First-principles data

When TiMoAl$_4$ in Amm2 is calculated with r2SCAN+SOC, the volume is 15.3 Å³ per atom.

When La6Zn4AlGa in I4/mmm is calculated with GGA-PBEsol, the volume is 25.4 Å³ per atom.

We ran GGA-PBEsol on SrCuAg in P$\bar{6}$m2 and found that its volume is 23.5 Å³ per atom.

We ran PET-OMAD-S (machine-learned potential) on RuW$_3$O$_8$ in Immm and found that its volume is 10.9 Å³ per atom.

We ran r2SCAN-L on V$_2$Fe in P$\bar{3}$m1 and found that its volume is 12.0 Å³ per atom.

We ran BKS (force field) on β-cristobalite SiO$_2$ in I$\bar{4}$2d ((001) biaxial strain, ε = +1.6%) (remark: doubtful) and found that its volume is 17.1 Å³ per atom. When unstrained SiO2 (P3221) is measured, the volume is 12.56 Å³/atom (298 K, diffraction).

When CaMgAu$_2$ in P4/mmm is calculated with LDA, the volume is 19.2 Å³ per atom.

We ran rigid-ion Morse (force field) on SiGeO$_4$ in P1 ((100) biaxial strain, ε = +1%) and found that its volume is 13.6 Å³ per atom.

When RbNaNb$_2$O$_6$ in Pm is calculated with MACE-MPA-0 (machine-learned potential), the volume is 14.0 Å³ per atom.

We ran r²SCAN on MgZnS$_2$ in I$\bar{4}$2d and found that its volume is 21.0 Å³ per atom.

We ran r2SCAN+D3(BJ)-ATM on Ti$_5$Al in Cmmm and found that its volume is 16.6 Å³ per atom.

We ran TM on Ta$_3$C$_2$ in R$\bar{3}$m and found that its volume is 12.6 Å³ per atom.

When Zn$_7$SeTe$_6$ in R3m is calculated with PET-OMAD-S (machine-learned potential), the volume is 27.2 Å³ per atom.

When LaTlS$_2$ in R3m is calculated with GGA-PBEsol, the volume is 28.2 Å³ per atom.

We ran HSE06+D3 on RhBr$_3$ in C2/m (2 GPa) and found that its volume is 24.5 Å³ per atom.

When La$_3$C$_2$ in P$\bar{3}$m1 is calculated with MACE-MPA-0 (machine-learned potential), the volume is 25.7 Å³ per atom.